Sc₂Ti₂O₇ (space group C2/m, No. 12) | r²SCAN | cell volume per atom: 13.1 Å3/atom
NaScBi₂O₆ (space group R3, No. 146) | HSE | cell volume per atom: 14.0 Å3/atom
Ag5Au (space group Pmmm) | r²SCAN | cell volume per atom: 17.3 Å3/atom
MgCd3O4 (space group Pmmm) | HSE | cell volume per atom: 12.2 Å3/atom
Hg₂Al (space group P2₁/m, No. 11) | N12 | cell volume per atom: 21.6 Å3/atom
KZn₂BO₃Cl₂ (space group R32, No. 155) | r²SCAN | cell volume per atom: 20.7 Å3/atom
MoCl₆ (space group P-31m, No. 162) | LDA | cell volume per atom: 21.7 Å3/atom
Cd6Zn2Se5Te3 (space group P3m1) | GGA-PBEsol | cell volume per atom: 28.8 Å3/atom
HfSe₂ (space group R-3m, No. 166), (0001) in-plane biaxial strain of +1.5% | HSE06+D3 | cell volume per atom: 26.8 Å3/atom
Ta₄WMoPt₂ (space group Amm2, No. 38) | PET-OMAD-S (machine-learned potential) | cell volume per atom: 16.4 Å3/atom
TaNb2Mo2Rh (space group I4mm), at 8 GPa | r2SCAN+SOC | cell volume per atom: 15.9 Å3/atom
MgY2Cu (space group P4mm) | AM05 | cell volume per atom: 23.5 Å3/atom
SrPd₂In (space group R-3m, No. 166) | LDA | cell volume per atom: 22.3 Å3/atom
Li2Mg2SbBi (space group P4mm) | HSE | cell volume per atom: 24.6 Å3/atom
Sn₇Se₅Te₂ (space group R-3m, No. 166) | PET-MAD-S 1.6 (machine-learned potential) | cell volume per atom: 28.8 Å3/atom
VOs (space group Pm-3m, No. 221) | PET-OMat-S (machine-learned potential) | cell volume per atom: 13.8 Å3/atom
Ag₂LaAs₂ (space group P-3m1, No. 164) | OFR2 | cell volume per atom: 22.6 Å3/atom
Ta₂GeC (space group P6₃/mmc, No. 194) | HSE | cell volume per atom: 14.1 Å3/atom
SiC (space group Imm2, No. 44), (100) in-plane biaxial strain of -1.6% | Tersoff (force field) (remark: doubtful: it relaxed to a cell whose proportions differ from the given one's by over 8%) | cell volume per atom: 10.2 Å3/atom [experimental value: unstrained SiC (27-layer polytype, R3m): volume = 10.34 Å³/atom (diffraction)]
YVOSe₂ (space group C2/m, No. 12), under an applied pressure of 2.5 GPa | GGA-PBEsol | cell volume per atom: 16.8 Å3/atom
Sb₃GaAlN₅ (space group R3m, No. 160) | GGA-PBEsol | cell volume per atom: 14.7 Å3/atom
FeSi (space group Pm-3m) | MS0 | cell volume per atom: 10.1 Å3/atom
Pt₄AgTi₄Cu (space group Pmm2, No. 25) | MACE-MPA-0 (machine-learned potential) | cell volume per atom: 15.6 Å3/atom
MoVB4 (space group P6/mmm) | PET-MAD-S 1.6 (machine-learned potential) | cell volume per atom: 8.2 Å3/atom